Crystal, Space group, Case, Theory, Remark, Highest phonon wavenumber at q = 0 (without LO–TO splitting) [cm^-1], measured
HfPd2In, Fm-3m, -, DFT-HSE06, without LO-TO splitting, 152, -
Nb5Ga, P2/m, +0.75% uniaxial strain along [100], MACE-MPA-0 (machine-learned potential), without LO-TO splitting, 226, -
Pb₂Sn₂S₃Se, "R3̄m, rhombohedral", uniaxial strain ε = -4.5% along [0001], DFT-PBEsol, without LO-TO splitting, 231, -
intermetallic CuAlBi, "P6₃mc, hexagonal", -, PET-OMAD-S (machine-learned potential), without LO-TO splitting, 245, -
calcium niobium oxide Ca₅NbO₆, "C2/m, monoclinic", uniaxial strain ε = +2.4% along [100], DFT-r2SCAN, without LO-TO splitting, 431, -
cubic perovskite strontium ferrate(IV), -, +4.5% axial strain along [001] at fixed cross-section, HISS, without LO-TO splitting, 530, "unstrained SrFeO3 (cubic perovskite, Pm-3m): highest zone-centre phonon 559 cm⁻¹ (300 K, far-infrared ellipsometry)"
MgHg₄Se₄Te, "I4̄m2, tetragonal", -, DFT-r2SCAN, without LO-TO splitting, 275, -
scandium rhodium sulfide ScRhS, "F4̄3m, cubic", -, DFT (LDA), without LO-TO splitting, 263, -
Sc₄PAsBi₂, "P2/m, monoclinic", "+1.8% shear, axes [010] and [001]", SevenNet-0 (machine-learned potential), without LO-TO splitting, 297, -
barium radium palladium oxide BaRaPd₂O₆, "P3m1, trigonal", -, r2SCAN+D3(BJ), without LO-TO splitting, 604, -
Ge₂BiSbTe₅, "R3m, rhombohedral", -, rVV10, without LO-TO splitting, 172, -
gallium arsenide (GaAs), "P4₂/mnm, tetragonal", "+3.6% biaxial strain in (001), no Poisson relaxation", DFT-PBEsol, without LO-TO splitting, 258, "unstrained GaAs (F-43m): highest zone-centre phonon 269.1 cm⁻¹ (polycrystal, 295 K, micro-Raman)"
Ca3SiF2, Cmcm, -, PBE0, without LO-TO splitting, 449, -
potassium lithium iodide K₃Li₂I₅, "Imm2, orthorhombic", -, MACE-MPA-0 (machine-learned potential), without LO-TO splitting, 314, -
intermetallic SrNi₂In₂, "I4/mmm, tetragonal", -, HSEsol, without LO-TO splitting, 191, -
ScZn3GaSe6, R3m, -, rVV10, without LO-TO splitting, 276, -
silver copper aluminum sulfide AgCuAl₂S₄, "I4̄2m, tetragonal", -, PET-OMAD-S (machine-learned potential), without LO-TO splitting, 443, -
intermetallic NbVW₂, "Cmmm, orthorhombic", -, DFT-PBEsol, without LO-TO splitting, 268, -
Li₂GeSSe₂, "Cmc2₁, orthorhombic", -, DFT-PBEsol, without LO-TO splitting, 349, -
L12 Mn3Ge, Pm-3m, +2.4% uniaxial strain along [001], CHGNet 0.3.0 (machine-learned potential), without LO-TO splitting, 169, -
cadmium lead telluride Cd₃PbTe₄, "Pmm2, orthorhombic", in the unit cell of Cd₃HgTe₄, DFT-r2SCAN, without LO-TO splitting, 165, -
PNO₂F₆, "C2/m, monoclinic", -, HSE06+D3, without LO-TO splitting, 2594, -
rock salt strontium oxide, -, "+3.6% shear, axes [001] and [110]", DFT-PBEsol, without LO-TO splitting, 207, unstrained SrO (Fm-3m): highest zone-centre phonon 227 cm⁻¹ (infrared dielectric response)
LaPtIn3, I4mm, "+2% biaxial strain in the (001) plane, other dimensions held", DFT-PBEsol, without LO-TO splitting, 180, -